DFT results

GaInS2, 2D form; PET-OMat-S (machine-learned potential); average in-plane Young's modulus of the sheet 58.17 N/m
Ga2InP3 [I-4m2], under +4.5% shear between [100] and [001]; PBE+D3(BJ) (remark: doubtful); electron effective mass 0.19 m0
Ni2PtCo9 [P4/mmm], under biaxial strain of +4.5% in the (001) plane, other dimensions fixed; DFT (PBEsol); electronic DOS in a window of about ±0.4 eV centered on the Fermi energy 1.196 states/eV per atom; near-EF spin polarization -70.88 %; largest local magnetic moment (spin contribution) 1.736 μB; half-trace of the in-plane stress tensor (compression negative) 18.32 GPa
actinium mononitride [P63mc], under biaxial strain of +1.5% in the (0001) plane, other dimensions fixed; r2SCAN meta-GGA; wavenumber of the lowest-lying optical phonon at the Brillouin zone centre (negative if imaginary) 68.94 cm⁻¹
Ni5EuAs3 [Cmcm]; PBE+U; net spin moment 0.78 μB per atom [experiment: saturation moment per atom = 0.81 μB (orthorhombic LaCo5P3-type, in a saturating field, isothermal magnetisation)]
ScGaCu2O4 [P-3m1]; DFT (PBEsol) (remark: without LO-TO splitting); top zone-centre optical mode 744 cm⁻¹
4H-germanium, under biaxial strain of -4.5% in the (0001) plane, other dimensions fixed; DFT (PBE); calculated band gap Eg 0.00 eV
HfZn2GeO6 [R3]; MACE-MPA-0 (machine-learned potential); polycrystalline shear modulus in the Voigt-Reuss-Hill approximation 85.59 GPa; E_Hill 218.9 GPa; elastic tensor component C11 326.5 GPa; elastic tensor component C12 136.6 GPa; elastic tensor component C13 97.92 GPa; elastic tensor component C33 211.8 GPa
GeSi9 [I-4m2], fixed SnSi9 cell; GFN1-xTB (tight binding); calculated minimum direct energy gap 0.528 eV
cubic barium metastannate [Pm-3m], initialized in the P4mm phase; MACE-MPA-0 (machine-learned potential); ΔE (vs. Pm-3m phase) 0.00 meV per atom
RuRe [R-3m]; DFT (PBEsol); electronic DOS in a window of about ±0.2 eV centered on the Fermi energy 0.979 states/eV per atom; mean Fermi speed 5.679 10⁵ m/s; ΔE (vs. P3m1 phase) 115.9 meV per atom
ZnPdMn2 [P4/mmm], fixed Mn2AuZn cell; DFT (PBE); net spin moment 1.98 μB per atom
YKSTe [R3m]; DFT (PBE); average volume per atom 30.8 Å3/atom
Na2CO3 [C2/m], -1.5% biaxial strain in the (001) plane; r2SCAN meta-GGA; electron effective mass 0.61 m0
NiPt2Fe [P4/mmm], biaxial ε∥ = +3%, (110) plane; DFT (PBEsol); electronic DOS in a window of about ±0.2 eV centered on the Fermi energy 0.821 states/eV per atom; mean Fermi speed 3.308 10⁵ m/s; near-EF spin polarization -53.52 %; largest local magnetic moment (spin contribution) 3.235 μB; strain energy 30.11 meV per atom; half-trace of the in-plane stress tensor (compression negative) 12.39 GPa
fluorite-type cobalt disilicide [Fm-3m]; GFN1-xTB (tight binding); wavenumber of the lowest-lying optical phonon at the Brillouin zone centre (negative if imaginary) 307.9 cm⁻¹
Gd2Tl2SbBi3 [P6/mmm]; PBE+U; formation energy -0.29 eV per atom
SnGe2N4 [Imma], -0.75% biaxial strain in the (001) plane; DFT-LDA; electron effective mass 0.13 m0
vanadium(IV) oxide [P42/mnm], fixed NbO2 cell; DFT (PBE); electronic DOS in a window of about ±0.2 eV centered on the Fermi energy 0.635 states/eV per atom; near-EF spin polarization 99.91 %; largest local magnetic moment (spin contribution) 1.119 μB
4H-carborundum, biaxial ε∥ = -1.5%, (10-10) plane; DFT (PBE); directionally averaged hole effective mass (harmonic mean) 0.593 m0 [experiment: unstrained SiC (4H, P63mc): hole mass = 1 m_e (300 K)]
diruthenium phosphide [P-62m]; SevenNet-l3i5 (machine-learned potential); elastic tensor component C44 53.99 GPa; VRH Poisson's ratio 0.445
lithium iridate [C2/m], +3% [001] uniaxial strain; vdW-DF-cx; largest local magnetic moment (spin contribution) 0.550 μB; strain energy 1.682 meV per atom; uniaxial tensile stress (negative in compression) 1.398 GPa [experiment: Li2IrO3 (Fddd): ordered moment = 0.47 μB (for Ir, for a moment that rotates on an ellipse, at 5.6 K, by neutron diffraction, on a powder)]
ReWS4, 2D form; PW91; WF 4.50 eV
BaAlSiH [P3m1], -1% biaxial strain in the (0001) plane; DFT-LDA; average volume per atom 19.7 Å3/atom